When trigonal ordered Ga0.75Al0.25P0.5As0.5 in No. 156 (uniaxial strain ∥ [1-100]: +2.4%) is calculated with PBEsol, the average volume per atom is 21.7 Å³/atom. When hexagonal Pd2Ge in No. 189 ((0001) plane strained biaxially by -3%) is calculated with PBEsol, the average volume per atom is 14.6 Å³/atom. When tetragonal CsMg4P3 in No. 123 is calculated with r2SCAN, the average volume per atom is 25.2 Å³/atom. We ran r2SCAN+SOC on tetragonal BaHfN2 in No. 129 and found that its average volume per atom is 17.9 Å³/atom. When rhombohedral Na2LiAg3C6 in No. 155 is calculated with r2SCAN, the average volume per atom is 19.7 Å³/atom. We ran PBEsol on tetragonal Cs2MnCl4Br2 in No. 139 and found that its average volume per atom is 30.0 Å³/atom. We ran PBEsol on Be3Cd5S8 in R3m and found that its average volume per atom is 20.5 Å³/atom. We ran HSE06 on tetragonal Sn3Ge2C in No. 119 (uniaxial strain ∥ [001]: -2%) and found that its average volume per atom is 23.7 Å³/atom. We ran PBEsol on paratellurite (TeO2) (uniaxial strain ∥ [100]: -1.2%) and found that its average volume per atom is 14.5 Å³/atom. In experiments on unstrained TeO2 (P41212), the volume is 14.70 Å³/atom (diffraction). When triclinic ordered KSbS0.5Se1.5 in No. 1 is calculated with PBEsol, the average volume per atom is 31.3 Å³/atom. When cubic BaPo in No. 225 is calculated with PET-MAD-S 1.6 (machine-learned potential), the average volume per atom is 45.7 Å³/atom. We ran PBEsol on orthorhombic Ba2Sb2O7 in No. 74 and found that its average volume per atom is 14.8 Å³/atom. When tetragonal LaRuBN in No. 129 is calculated with r2SCAN+rVV10, the average volume per atom is 13.9 Å³/atom. We ran r2SCAN on rhombohedral CdInPSe in No. 160 (uniaxial strain ∥ [0001]: -3%) and found that its average volume per atom is 26.8 Å³/atom. When tetragonal Ir2FeNi in No. 119 is calculated with HSE06, the average volume per atom is 13.0 Å³/atom. When rhombohedral ordered SrSe0.5Te0.5 in No. 166 is calculated with r2SCAN, the average volume per atom is 34.2 Å³/atom.